Computed values

* Mn2BiBr (P3m1): GGA-PBE volume 25 A^3/atom
* CsRb3Se6 (Cm), (001)-plane biaxial strain: -3%: GGA-PBEsol volume 32 A^3/atom
* scotlandite (PbSO3): SevenNet-0 (machine-learned potential) volume 16 A^3/atom; vs experiment: volume = 14.77 Å³/atom (diffraction)
* Ca6SnO8 (Fm-3m): SevenNet-0 (machine-learned potential) wavenumber of the lowest-lying optical phonon at the Brillouin zone centre (negative if imaginary) 119.8 cm⁻¹